Calculated properties

MnFe (No. 65), biaxial ε∥ = +1.2%, (010) plane; MEAM (force field); volume 12.2 Å³/atom
Pd2As (Cmc21), -3.6% biaxial strain in the (001) plane, other dimensions held; AM05; calculated band gap 0.00 eV; vs lab value: unstrained Pd2As (phase not stated): band gap 0 eV (a metal, no gap)
CdMgS2 (I-42d); DFT-r2SCAN; formation energy -1.23 eV/atom
TaMn2AlB4 (No. 47); DFT (LDA) (remark: doubtful: it includes the strain energy of another functional's geometry); formation energy -0.52 eV/atom
C6H11NSe5 (No. 1), pressurized to 6 GPa; HSE06+D3; lattice constant a 5.951 Å; lattice constant b 6.479 Å; lattice constant c 6.769 Å; density 3.458 g/cm³; mean distance to the nearest neighbour 1.265 Å; shortest distance from H to its first shell of neighbours 1.039 Å
Ca4BiSe2Cl (No. 139); DFT-PBEsol (remark: doubtful); hole mass (harmonic mean over directions) 0.350 m_e
Ba2Ga3Al4Ge (No. 115), +4.5% biaxial strain in (001), no Poisson relaxation; vdW-DF-cx; density of states within about 0.2 eV of the Fermi level 0.300 states/eV per atom
C7H7NO2S4 (No. 14); HSE06+D3; lattice constant a 6.186 Å; lattice constant b 4.131 Å; lattice constant c 40.10 Å; density 1.720 g/cm³; mean distance to the nearest neighbour 1.256 Å; β of the conventional cell 90.53 °; vs lab value: a = 6.239, b = 3.993, c = 40.372 Å (100 K, synchrotron powder X-ray diffraction, on the paper's own axes)
indium fluoride (InF3) (No. 221); GW (G0W0 from PBE); calculated band gap 7.74 eV; vs lab value: InF3 (R-3c): band gap 8.2 eV
ordered WVS0.5Se3.5 (No. 156); rev-vdW-DF2; volume 19.9 Å³/atom
Ni7PdAl4 (No. 6); HISS; calculated band gap 0.00 eV
LuAlSi2 (P-3m1); DFT-HSE06; density of states within about 0.2 eV of the Fermi level 0.276 states/eV per atom
Zr2Hf4TaMoGe4 (No. 107); DFT-HSE06; calculated band gap 0.00 eV
NaGaSbH (No. 186); SevenNet-l3i5 (machine-learned potential); volume 22.5 Å³/atom
HfNb3Si2Ge2 (No. 6); PET-MAD-S 1.6 (machine-learned potential); volume 16.3 Å³/atom
La2Ir3InSi4 (P-4m2), at 1.5 GPa; DFT-PBEsol; calculated band gap 0.00 eV